Computed values

Ta<sub>2</sub>MoTc [Fm-3m]
functional: r²SCAN
calculated band-gap energy: 0.00 eV

CuGe<sub>2</sub>Sb<sub>3</sub> [Cc]
functional: HSE06
calculated band-gap energy: 0.00 eV

LiRhAl<sub>2</sub> [Fm-3m]
functional: r²SCAN
calculated band-gap energy: 0.00 eV

In<sub>2</sub>SeS [P3m1]
functional: rev-vdW-DF2
calculated band-gap energy: 0.33 eV

AgZn2BO4 [I-42m]
functional: HSE06
calculated band-gap energy: 2.16 eV

Ca2Pt7AlP3 [I-4m2]
functional: r²SCAN
calculated band-gap energy: 0.00 eV

elpasolite Cs2NaYF6 [Fm-3m]
functional: an optimally tuned hybrid with spin-orbit coupling
calculated band-gap energy: 12.10 eV

Hf<sub>2</sub>ZrSb [I-4]
functional: r²SCAN
calculated band-gap energy: 0.00 eV

PtC4O2N2H10Cl2 [P-1]
functional: r2SCAN+rVV10
calculated band-gap energy: 3.06 eV

wurtz-stannite Ag<sub>2</sub>CdGeS<sub>4</sub>
functional: G0W0 with spin-orbit coupling
calculated band-gap energy: 1.85 eV
lab value: Ag2CdGeS4 (Pna21): band gap = 2.32 eV (UV/vis/NIR diffuse reflectance)

Ti<sub>5</sub>O [C2/c]
functional: r²SCAN
calculated band-gap energy: 0.00 eV

Mg<sub>8</sub>FeIr<sub>7</sub>F<sub>48</sub> [R-3]
functional: HSE06
calculated band-gap energy: 0.00 eV

potassium cuprate(III) [Cmcm]
functional: HSE06
calculated band-gap energy: 2.97 eV

ZnInAlSe<sub>4</sub> [I-4]
functional: HSE06
calculated band-gap energy: 2.43 eV

Sr3Al2O6 [R-3]
functional: HSE06
calculated band-gap energy: 4.94 eV
lab value: Sr3Al2O6 (Pa-3): band gap = 6.3 eV

Au2O3 [Fdd2]
functional: HSE06
calculated band-gap energy: 2.52 eV

Bi2(SeO3)2(SeO4) [C2/c]
functional: DD-r2SCANH with spin-orbit coupling
calculated band-gap energy: 5.46 eV

ScHf3Si4 [Pm]
functional: r2SCAN+rVV10
calculated band-gap energy: 0.00 eV

Y<sub>3</sub>AlO<sub>6</sub> [R-3]
functional: HSE06
calculated band-gap energy: 6.40 eV

Sr3BiBr3 [I4132]
functional: HSE06
calculated band-gap energy: 1.97 eV

CaHf(BO<sub>3</sub>)<sub>2</sub> [R-3]
functional: an optimally tuned hybrid with spin-orbit coupling
calculated band-gap energy: 8.54 eV

scheelite-type strontium molybdate
functional: evGW0
calculated band-gap energy: 6.58 eV

In<sub>2</sub>SnBr<sub>6</sub> [R3]
functional: HSE06+D3
calculated band-gap energy: 2.95 eV

chalcopyrite CaGeN<sub>2</sub>
functional: HSE06
calculated band-gap energy: 4.06 eV